Computed values

| compound | symmetry | system | experiment | theory | remark | result |
|---|---|---|---|---|---|---|
| Co3O5(OH) | No. 31 | - | - | DFT-HSE06 | - | calculated least direct gap 0.39 eV |
| rutile-type osmium(IV) oxide | - | - | density 11.4 g/cm³ (tetragonal, 298 K) | DFT-PBEsol | - | density 11.69 g/cm³; states at Fermi level 0.46 per eV per atom |
| Na3AgBi2O6 | No. 5 | - | - | DD-r2SCANH with spin-orbit coupling | - | calculated band gap 2.78 eV |
| arsenic anhydride | No. 15 | - | As2O5 (P212121): cohesive energy 4.0329 eV per atom (0 K) | the RPA on formation and cohesion (on PBEsol's orbitals) | - | cohesive energy by the RPA 3.76 eV per atom |
| LiNiGaF6 | P42nm | - | - | DFT-r2SCAN | - | density 4.37 g/cm³; energy above competing phases -11 meV/atom; cohesive energy 4.37 eV/atom |
| La2LuO4Cl | No. 123 | - | - | r2SCANh | - | calculated least direct gap 4.23 eV; density 6.41 g/cm³; energy above competing phases 177 meV/atom |
| NbMo2B6 | No. 191 | - | - | DFT-r2SCAN | - | formation energy -0.44 eV/atom |
| Sr2FeRhO6 | No. 166 | - | - | DFT-r2SCAN | - | density 5.78 g/cm³; energy above competing phases 32 meV/atom; cohesive energy 5.11 eV/atom; states at Fermi level 0.26 per eV per atom |
| TiGeTe3 | No. 62 | - | - | r2SCAN+D4 | - | formation energy -0.49 eV/atom |
| Tl3TaS4 | Pmn21 | - | Tl3TaS4 (I-43m): volume 28.20 Å³/atom (diffraction) | DFT-PBE | - | volume 34.8 Å³/atom |
| strontium nitride fluoride | No. 166 | - | - | DFT-r2SCAN | - | formation energy -2.07 eV/atom |
| Lu2O2Te | No. 139 | - | - | r2SCAN+rVV10 | - | net magnetic moment 0.00 μB/atom |
| Ba8Co8O23 | No. 194 | - | - | r2SCAN+U | the magnetic order is undecided | net magnetic moment 0.36 μB/atom |
| Rb2AlS2I | No. 40 | - | - | an optimally tuned hybrid (PBE-based) | - | tuned share of exact exchange at short range 56.5 %; spread of the Wannier function that it's tuned on 2.50 Å² |
| Ag2F5 | No. 12 | - | - | r2SCANh | - | formation energy -1.21 eV/atom |
| Ba11Gd4O17 | No. 166 | - | - | DFT-r2SCAN | - | largest atomic moment 6.86 μB; magnetisation 0.00 T; lead of parallel spins over the best other order -3 meV per magnetic atom |
| AcFeO3 | No. 221 | - | - | r2SCAN+U | - | calculated least direct gap 2.88 eV |
| Na2NiF5 | No. 83 | - | - | a learned potential, which relaxed it where DFT didn't | - | volume, as a learned potential alone relaxes it 13.84 Å³ per atom; formation energy, as a learned potential alone relaxes it -2.388 eV per atom; energy above rivals, as a learned potential alone relaxes it 86 meV per atom |
| LiMgPdSn-type MnFeCoGe | - | - | saturation moment per atom 1.05 μB (polycrystal, 3 K, vibrating sample magnetometry) | DFT-r2SCAN | - | largest atomic moment 2.97 μB; magnetisation 1.03 T; size of the spin polarisation at Fermi level 81 %; lead of parallel spins over the best other order 16 meV per magnetic atom |
| rorisite (calcium chlorofluoride) | No. 129 | - | - | r2SCAN0 | - | calculated band gap 8.43 eV |
| HgPtO2 | No. 88 | non-spin-polarized | - | r2SCAN+D4 | - | density 12.53 g/cm³ |
| LiCuPd2Cl6 | No. 2 | - | - | r2SCAN+rVV10 | - | net magnetic moment 0.00 μB/atom |
| tetragonal lanthanum orthoniobate | - | - | LaNbO4 (monoclinic fergusonite, C2/c): band gap 4.35 eV (powder, UV-vis diffuse reflectance) | DFT-HSE06 | - | calculated band gap 5.78 eV |
| Ac3Bi2Sb | No. 164 | - | - | DFT-r2SCAN | - | net magnetic moment 0.00 μB/atom |